r2SCAN+rVV10 predicts that NiVO3 [P-1] (remark: the magnetic order is undecided) has a highest magnetic moment on any atom of 1.55 μB. r2SCAN meta-GGA predicts that InEu2C [#63] has a magnetic moment of 0.00 μB per atom. r2SCAN+rVV10 predicts that SnPbTl2S4 [#18] has a mass density of 6.62 g/cc, an energy above the lowest-energy combination of other phases of 19 meV per atom and a cohesive energy of 3.48 eV/atom. r2SCAN meta-GGA gives LaVO4 [P3121] a G of 33 GPa and a Young's modulus of 77 GPa. r2SCAN meta-GGA gives IrOsTaSi [#186] a volume of 15.3 Å^3/atom. r2SCAN meta-GGA gives SrVTcB6 [Imm2] a G of 157 GPa and a Young's modulus of 378 GPa. HSE06 hybrid DFT predicts that AlGaCu2Te4 [#82] has a calculated Eg of 1.57 eV. As measured, AlGaCu2Te4 (alloy, I-42d) has a band gap of 1.65 eV (film, optical absorption). r2SCAN+U predicts that K2UCmO6 [#139] has a volume of 16.1 Å^3/atom. r2SCAN meta-GGA gives ZnCu2O3 [#119] a calculated minimum direct band gap of 1.08 eV. r2SCAN meta-GGA predicts that MnLiAs [#129] has a mass density of 4.17 g/cc and a cohesive energy of 3.27 eV/atom. In experiments on it, the density is 4.02 g/cm³ (LiMnP type, measured density). HSEsol gives K2CuSb [Cmcm] a calculated Eg of 1.71 eV. r2SCAN+U predicts that CaUF6 [P21/m] has a mass density of 6.32 g/cc. r2SCAN meta-GGA predicts that Ir5NiNb2 [#123] has a volume of 14.4 Å^3/atom. r2SCAN+U gives Fe2Mn3SiO8 [#160] a volume of 10.8 Å^3/atom. GGA-PBE predicts that In2IBr [P4/mmm] has a volume of 41.0 Å^3/atom. r2SCAN+rVV10 predicts that Gd2CICl [#156] (remark: the magnetic order is undecided) has a magnetic moment of 0.00 μB per atom.